First-principles data

PBE+D3(BJ) predicts that PtW₂VS₈ in P3m1 (at 1 GPa) has a computed energy gap of 0.00 eV.
PBEsol predicts that Fe2PtNi in Pmmm (+1.2% uniaxial strain along [010]) has a magnetization M of 1.58 Bohr magnetons per atom.
SCAN predicts that PtZrS₄ in C2/m (-0.8% uniaxial strain along [001]) has a conduction-band effective mass of 0.41 m_e.
PBEsol predicts that Li2GdIn in Fm-3m (remark: doubtful: the average over energy may be far from the value at the Fermi level itself, and can even change the other way) has a DOS within ~0.2 eV of E_F of 0.355 states/eV per atom, an average electron speed at the Fermi level of 2.402 10⁵ m/s and a spin polarisation in the vicinity of the Fermi level of -36.30 %.
PBEsol predicts that MnCoPtNi in Pmmm (-0.75% biaxial strain in the (100) plane) has a volume of 11.8 Å3/atom.
r2SCAN gives alpha-Sn in Fd-3m a DOS at the Fermi level of 0.016 states/eV per atom.
PBEsol gives Rb₃BrI₂ in P4/mmm a computed energy gap of 3.32 eV.
PET-OMat-S (machine-learned potential) gives ordered PtNiGe₀.₅Si₁.₅ in Pm a lowest optical phonon frequency at Γ (imaginary shown as negative) of 62.82 1/cm.
LDA predicts that Ca₂NH in P3̄m1 has a computed energy gap of 1.69 eV.
PBE0@PBE gives MgLiBO₃ in C2/c a computed energy gap of 7.31 eV.
PBEsol predicts that W₂Si₃C₅ in R3m has a lattice constant a of 3.097 Å, a lattice constant c of 40.62 Å, a theoretical density of 7.559 g/cm³, an avg. NN distance r_NN of 1.925 Å, a minimum distance from C to its nearest neighbors of 1.885 Å and a longest C bond length in the first coordination shell of 2.100 Å.
PBEsol gives HgPbSeTe in Pmm2 a ΔE_f of -0.15 eV per atom.
PBEsol gives Al₂YLaO₆ in R32 a volume of 10.5 Å3/atom.
PBE+D3(BJ) gives CrI2 in P21 (-2% uniaxial strain along [100]) (remark: doubtful: the gap is so narrow that the bands may be inverted) a hole effective mass m_h* harmonically averaged over directions of 1.978 m_e.
PBE+U gives CoCrO3 in R3c a maximum local spin moment of 2.940 Bohr magnetons.
PBEsol gives NiMo₅ in Cmmm (at 7.5 GPa) a computed energy gap of 0.00 eV.
PBEsol gives Hg₃Na in Pm3̄m a volume of 23.2 Å3/atom.
rev-vdW-DF2 gives 2H-WSSe in P6₃mc a lowest optical phonon frequency at Γ (imaginary shown as negative) of 24.90 1/cm.
optB88-vdW predicts that CaCu5-type Cu₅Y (-1.5% biaxial strain in the (0001) plane, other dimensions held) (remark: doubtful: the average over energy may be far from the value at the Fermi level itself, and can even change the other way) has a DOS within ~0.2 eV of E_F of 0.513 states/eV per atom.
PET-OMat-S (machine-learned potential) gives Ni₃PdCo₂Mn₂ in Pmm2 a lowest optical phonon frequency at Γ (imaginary shown as negative) of 131.7 1/cm.
PBE gives Sn₃Cu₁₂Sb in Pmm2 (-1.5% biaxial strain in the (001) plane) (remark: doubtful) an E_strain of 3.501 meV atom⁻¹.
HSE06@PBE gives ordered Zr₀.₇₅Hf₀.₂₅O₂ in P4̄m2 (-1% biaxial strain in the (001) plane) a computed minimum direct energy gap of 6.263 eV.
PBE predicts that ordered SrZr₀.₅Ti₀.₅O₃ in Amm2 (started as Cm) has a computed minimum direct energy gap of 3.285 eV.
PBE+D3(BJ) predicts that BiAsN₂F₂ in C2/c (+4.5% shear strain between [001] and [010]) has an avg. NN distance r_NN of 1.833 Å, a minimum distance from As to its nearest neighbors of 1.730 Å and a longest As bond length in the first coordination shell of 1.802 Å.
LDA predicts that ZrTiSn2 in Pmn21 (-2.25% biaxial strain in the (010) plane) has an E_strain of 7.737 meV atom⁻¹ and an average in-plane normal stress (+ tensile, − compressive) of -2.583 GPa.
PBE+D3(BJ) predicts that ordered PtS₀.₅SeTe₀.₅ in Pm (-2.4% biaxial strain in the (100) plane) has a longest Pt bond length in the first coordination shell of 2.660 Å and a strain perpendicular to the (100) plane of 3.905 %.
Experimentally, Al2SiO5 (P-1) has a band gap of 9.4 eV (kyanite, 300 K, normal-incidence specular reflectance). HSE06@PBE predicts that kyanite (Al₂SiO₅) in P1̄ has a computed minimum direct energy gap of 7.718 eV.
Measurements on V2ZnO6 (C2/m) at ambient pressure find a smallest direct gap of 2.6 eV (powder, diffuse reflectance). PBEsol predicts that V₂ZnO₆ in C2 (at 10 GPa) has a computed minimum direct energy gap of 2.096 eV.
LDA gives ordered Hf₀.₇₅Ti₀.₂₅O₂ in Pmm2 a ΔE_f of -3.80 eV per atom.
Experiment gives PtFe (CuAuI type, P4/mmm) an ordered moment of 2.8 μB (for Fe, 300 K, ordered, moment parallel to c, neutron diffraction). r2SCAN predicts that PtFe in Pm3̄m (remark: not the ground state) has a DOS within ~0.2 eV of E_F of 1.075 states/eV per atom, an average electron speed at the Fermi level of 3.589 10⁵ m/s, a spin polarisation in the vicinity of the Fermi level of -74.11 % and a maximum local spin moment of 3.279 Bohr magnetons.
r2SCAN+rVV10 predicts that ordered In₀.₅Ga₀.₅As₀.₅Sb₀.₅ in Cm has a ΔE_f of -0.24 eV per atom.
PBEsol gives ordered Cd₀.₅Zn₀.₅S in P3m1 (+2% biaxial strain in the (10-10) plane) a conduction-band effective mass of 0.13 m_e.